Computed values

Compound, Space group, Theory, Average volume per atom [Å3/atom], lab value
Cd2GeTe4, No. 82, r2SCAN+rVV10, 33, -
TiP-type ZrAs, No. 194, r2SCAN+rVV10, 20, volume = 20.16 Å³/atom (diffraction)